First-principles data

LDA gives Nb$_5$VIrAu in Pmm2, #25 an electronic density of states near the Fermi level (within about 0.4 eV) of 1.007 states/eV per atom. Measurements on Co (Fm-3m) find a mean surface energy of 1.95 J/m² (solid-vapour, near melting point). PET-OMat-S (machine-learned potential) gives a (0001) slab of Co in P6/mmm, #191 (thickness t = 4.0 Å) an E$_{surf}$ of 2.67 J m⁻². HSE06 gives a (10$\bar{1}$0) slab of FeAl$_6$Si$_2$ in P$\bar{6}$2m, #189 (thickness t = 11.5 Å) an electronic density of states near the Fermi level (within about 0.2 eV) of 0.180 states/eV per atom. HSE06+D3 predicts that a freestanding sheet of Sb$_2$STe$_2$ in R$\bar{3}$m, #166 (1L) has a mean nearest-neighbour distance of 2.920 angstrom, a thickness between the outermost atoms of 6.799 angstrom and an a-axis lattice constant of 4.122 angstrom. HSE06 predicts that a (11$\bar{2}$0) slab of Mg$_2$Ag$_3$In in P$\bar{3}$m1, #164 (thickness t = 4.7 Å) (remark: doubtful: it includes the strain energy of another functional's geometry) has an E$_{surf}$ of 0.75 J m⁻². LDA gives a slab cut parallel to the (001) plane of RbNaMgO$_2$ (roughly 9 angstroms thick, using the ordered phase's crystallographic axes, outermost rubidium atoms replaced by potassium) an EA of 2.26 eV. r2SCAN+D3(BJ) gives a (11$\bar{2}$0) slab of corundum-type Ti$_2$O$_3$ (thickness t = 5.0 Å) an electronic density of states near the Fermi level (within about 0.2 eV) of 0.416 states/eV per atom. Measurements on Co2TiO4 (alloy, Fd-3m) find an ordered moment of 2.11 μB (for Co, 1.6 K, neutron powder diffraction). HSE06 predicts that Co$_2$TiO$_4$ in Imma, #74 (remark: not the ground state) has a calculated widest band gap in the vicinity of the Fermi level of 2.430 eV, a calculated occupied-unoccupied gap of 2.430 eV and a largest atomic spin magnetic moment of 2.704 μ_B. OFR2 gives a (100) slab of Au$_3$Sn$_2$ in Fdd2, #43 (thickness t = 8.6 Å) an electronic density of states near the Fermi level (within about 0.2 eV) of 0.352 states/eV per atom. HSE06 gives a neutral W vacancy in TiVWSi$_6$ in P2, #3 (36-atom host supercell) an electronic density of states near the Fermi level (within about 0.4 eV) of 0.254 states/eV per atom. r2SCAN predicts that GeSi7 in Pmma has a calculated widest band gap in the vicinity of the Fermi level of 0.697 eV and a calculated occupied-unoccupied gap of 0.697 eV. LDA gives SrNi$_2$Si$_2$ in I4/mmm, #139 an electronic density of states near the Fermi level (within about 0.2 eV) of 0.590 states/eV per atom. HSE06 gives a (100) slab of ZrRhAg$_2$ in I4/mmm, #139 (thickness t = 7.6 Å) (remark: doubtful) a work function of 4.09 eV. r2SCAN gives the (100) surface of WPd2 in Immm (5.5 Å film) a work function of 4.71 eV. optPBE-vdW gives a slab cut parallel to the (110) plane of TaNbWMo (slab thickness of about 9 Å) a work function of 4.74 eV. MS1 gives a Cu-on-Al substitution in CsCl-type PdAl (1 of 16 replaced) an electronic density of states near the Fermi level (within about 0.4 eV) of 0.322 states/eV per atom. r2SCAN gives ZrMoGe in Pnma, #62 a V/N of 17.5 A^3/atom. DSH predicts that a neutral Li vacancy in ordered Cs$_{1.5}$Li$_{1.5}$As in R$\bar{3}$m, #166 (32-atom host supercell) has a net spin magnetization integrated over the cell of 1 μ_B and a largest atomic spin magnetic moment of 0.225 μ_B. r2SCAN+rVV10 gives a neutral Hf-on-Co antisite defect (site 4 of 4) in Mg$_3$HfCo$_8$ in P3m1, #156 (36-atom supercell, elemental reference states) (remark: doubtful: it includes the strain energy of another functional's geometry) a defect formation energy of 1.16 eV. r2SCAN gives a neutral Co-on-Rh antisite defect in TaRhCoZn in I$\bar{4}$m2, #119 (32-atom host supercell) an electronic density of states near the Fermi level (within about 0.4 eV) of 0.391 states/eV per atom. r2SCAN gives a K-on-Sc substitution in rock-salt ScS in Fm$\bar{3}$m, #225 (1 of 16 replaced) an electronic density of states near the Fermi level (within about 0.4 eV) of 0.506 states/eV per atom. HSE06 gives a (110) film of Mn2As (about 8 Å thick, with Cu for the outermost Mn) a total magnetic moment per atom of 1.20 μB/atom. r2SCAN predicts that GaAl2C in P63/mmc has a ΔH$_f$ of -0.08 eV/atom. PBEsol predicts that Bi$_2$PbSnO$_6$ in R3, #146 has an ε(0) of 39.8.